{"formula": "SrPd₆Ge₄", "sg": "P6̄m2, No. 187", "xc": "r2SCAN", "interband ε2 (0.5 eV)": 64, "interband ε2 (0.75 eV)": 63, "interband ε2 (1 eV)": 37, "interband ε2 (1.25 eV)": 34, "interband ε2 (1.5 eV)": 19, "interband ε2 (2 eV)": 15}
{"formula": "KTl2TmCl6", "sg": "R-3", "xc": "r²SCAN+rVV10", "mean electron mass [electron masses]": 0.81}
{"formula": "Ba₂Ti₁₁O₂₄", "sg": "P1, No. 1", "xc": "r2SCAN", "elastic constant (C24) [GPa]": -4.2, "elastic constant (C25) [GPa]": -1.0, "elastic constant (C26) [GPa]": 0.3, "elastic constant (C34) [GPa]": 16.7, "elastic constant (C35) [GPa]": 17.9, "elastic constant (C36) [GPa]": 13.4}
{"formula": "Sr₉Ni₇O₂₁", "sg": "R3̄c, No. 167", "xc": "r²SCAN+U", "electron density of states mass [m_e]": 13, "effective density of conduction states at 300 K [per cm³]": 1.1e+21, "distance to the next conduction band of its spin [eV]": 0.00, "hole mass [m_e]": 47, "hole density of states mass [m_e]": 27, "effective density of valence states at 300 K [per cm³]": 3.6e+21}
{"formula": "Tl₂OsBr₆", "sg": "I4/mmm, No. 139", "xc": "r²SCAN+rVV10", "field gradient Vzz (Tl) [×10²¹ V/m²]": -2.94, "field gradient's asymmetry (Tl)": 0.00}
{"formula": "RhPdGa2", "sg": "P4/mmm", "xc": "r2SCAN", "electrons per atom (filled shells, Ga 4p)": 2.1, "band centre from the Fermi level (filled shells, Ga 4p) [eV]": -4.69}
{"formula": "BaYBO₄", "sg": "P2₁/m, No. 11", "xc": "r2SCAN", "elastic constant (C11) [GPa]": 122, "elastic constant (C12) [GPa]": 47.7, "elastic constant (C13) [GPa]": 53.5, "elastic constant (C22) [GPa]": 159, "elastic constant (C23) [GPa]": 77.5, "elastic constant (C33) [GPa]": 223}
{"formula": "Sc2RhGa", "sg": "P4/mmm", "xc": "r2SCAN", "reflectance (450 nm) [%]": 45, "reflectance (550 nm) [%]": 49, "reflectance (633 nm) [%]": 52, "reflectance (650 nm) [%]": 52}
{"formula": "La₃Y₁₃O₂₄", "sg": "C2, No. 5", "xc": "r2SCAN", "elastic constant (C11) [GPa]": 224, "elastic constant (C12) [GPa]": 106, "elastic constant (C13) [GPa]": 89.5, "elastic constant (C22) [GPa]": 205, "elastic constant (C23) [GPa]": 110, "elastic constant (C33) [GPa]": 227}
{"formula": "CaLaPd2As2", "sg": "P-3m1", "xc": "r2SCAN", "remark": "metallic, and in good metals electrons carry most of the heat", "electronic thermal conductivity by Wiedemann Franz at 300 K [W/(m K)]": 35, "bulk over shear modulus": 2.32, "longitudinal sound speed [km/s]": 4.42, "transverse sound speed [km/s]": 2.31, "mean sound speed [km/s]": 2.59, "Debye temperature [K]": 276, "minimum lattice thermal conductivity [W/(m K)]": 0.64}
{"formula": "ScHfNb₂C₄", "sg": "R3m, No. 160", "xc": "r2SCAN", "mean Bader charge (Sc) [e]": 1.74, "mean Bader charge (Hf) [e]": 2.04, "mean Bader charge (Nb) [e]": 1.89, "mean Bader charge (C) [e]": -1.89}
{"formula": "Zr2N", "sg": "P-3m1", "xc": "r2SCAN", "interband ε2 (0.5 eV)": 28, "interband ε2 (0.75 eV)": 27, "interband ε2 (1 eV)": 23, "interband ε2 (1.25 eV)": 22, "interband ε2 (1.5 eV)": 18, "interband ε2 (2 eV)": 18}
{"formula": "Sr₂Pd₄CuGa₃", "sg": "P4̄m2, No. 115", "xc": "r2SCAN", "states at the Fermi level [per eV per atom]": 0.48}
{"formula": "InTi3N2", "sg": "P63/mmc", "xc": "r2SCAN", "permittivity at 633 nm (ε1)": -5.4, "permittivity at 633 nm (ε2)": 25}
{"formula": "FeIn2Te4", "sg": "I-4", "xc": "r²SCAN+rVV10", "field gradient Vzz (Fe) [×10²¹ V/m²]": 13.9, "field gradient's asymmetry (Fe)": 0.69, "field gradient Vzz (Te) [×10²¹ V/m²]": -30.0, "field gradient's asymmetry (Te)": 0.46}
{"formula": "Mg₂Pt₂Ga₃", "sg": "C2/m, No. 12", "xc": "r2SCAN", "field gradient Vzz (Mg) [×10²¹ V/m²]": -1.73, "field gradient's asymmetry (Mg)": 0.61, "quadrupole coupling size (Mg) [MHz]": 8.31, "highest NQR line (Mg) [MHz]": 2.35}
{"formula": "rock-salt lutetium nitride", "xc": "r2SCAN", "volume [Å³ per atom]": 13.3, "experimental value": "volume = 13.53 Å³/atom (diffraction)"}
{"formula": "AgGe₃Te₄", "sg": "Imm2, No. 44", "xc": "r²SCAN+rVV10", "nearest neighbours (Ge–Te) [Å]": 2.76, "nearest neighbours (Ag–Te) [Å]": 2.92}
{"formula": "pyrite-type rhodium diselenide", "xc": "r2SCAN", "wavelength (dip in reflectance) [nm]": 700, "reflectance (dip in reflectance) [%]": 28}
{"formula": "MgGa₆Al", "sg": "P4/mmm, No. 123", "xc": "r2SCAN", "resistivity times mean free path along worst axis [×10⁻¹⁶ Ω m²]": 12.1}
{"formula": "BiIrO₄", "sg": "P2₁/c, No. 14", "case": "Mössbauer hyperfine parameters of 193Ir", "xc": "r2SCAN", "isomer shift against Ir metal (Ir) [mm/s]": -0.49}
{"formula": "C₂H₂N₈O₃Pb", "sg": "C2/c, No. 15", "xc": "r²SCAN+rVV10", "electrons per atom (filled shells, Pb 6s)": 2.0, "band centre from the valence band top (filled shells, Pb 6s) [eV]": -5.30, "electrons per atom (filled shells, Pb 6p)": 0.9, "band centre from the valence band top (filled shells, Pb 6p) [eV]": -3.82, "electrons per atom (filled shells, C 2p)": 2.1, "band centre from the valence band top (filled shells, C 2p) [eV]": -5.61}
{"formula": "FrRbH₂Cl₄", "sg": "I422, No. 97", "xc": "HSE06", "calculated least direct gap [eV]": 6.56, "calculated band gap with spin-orbit coupling [eV]": 6.42, "calculated least direct gap with spin-orbit coupling [eV]": 6.43}
{"formula": "Cs₂VBr₅", "sg": "I4mm, No. 107", "xc": "r²SCAN+U+rVV10", "electrons per atom (filled shells, Cs 5p)": 6.0, "band centre from the valence band top (filled shells, Cs 5p) [eV]": -7.19, "electrons per atom (filled shells, V 3d)": 3.5, "band centre from the valence band top (filled shells, V 3d) [eV]": -1.78, "electrons per atom (filled shells, Br 4p)": 5.5, "band centre from the valence band top (filled shells, Br 4p) [eV]": -1.95}
{"formula": "Na₂Co(CO₃)₂", "sg": "P1̄, No. 2", "xc": "HSE06", "sizes of the largest moments within atomic spheres (Co) [μB]": 2.66}
{"formula": "Ac₂CoScO₆", "sg": "C2/m, No. 12", "xc": "r²SCAN+U", "electrons per atom (filled shells, Ac 5f)": 0.4, "band centre from the valence band top (filled shells, Ac 5f) [eV]": -2.17, "electrons per atom (filled shells, O 2p)": 4.8, "band centre from the valence band top (filled shells, O 2p) [eV]": -2.19}
{"formula": "K3U2NpO9", "sg": "P-3m1", "xc": "r2SCAN", "mean electron mass [electron masses]": 22.00}
{"formula": "Sc₂CuAu₃", "sg": "P4mm, No. 99", "xc": "r2SCAN", "bulk modulus [GPa]": 127}
{"formula": "CoNi₃Pt", "sg": "P2₁/m, No. 11", "xc": "r2SCAN", "plasma frequency [eV]": 5.15, "rms Fermi velocity [×10⁵ m/s]": 3.14, "resistivity times mean free path [×10⁻¹⁶ Ω m²]": 8.57, "lowest plasma frequency [eV]": 4.96, "highest plasma frequency [eV]": 5.30, "resistivity times mean free path along best axis [×10⁻¹⁶ Ω m²]": 7.33}
{"formula": "CoIrAl2", "sg": "P4/mmm", "xc": "r2SCAN", "shear modulus [GPa]": 138, "Young's modulus [GPa]": 341, "Poisson ratio": 0.24, "density [g/cm³]": 10.2, "hydrostatic bulk modulus [GPa]": 216, "universal anisotropy index": 0.04}
{"formula": "metavariscite-type InPO₄·2H₂O", "xc": "r2SCAN", "mean electron mass [electron masses]": 0.51}
{"formula": "NiAgBi₂", "sg": "P3̄m1, No. 164", "xc": "r2SCAN", "elastic constant (C11) [GPa]": 117, "elastic constant (C12) [GPa]": 63.8, "elastic constant (C13) [GPa]": 57.5, "elastic constant (C33) [GPa]": 99.3, "elastic constant (C44) [GPa]": 33.1, "elastic constant (C14) [GPa]": 10.4}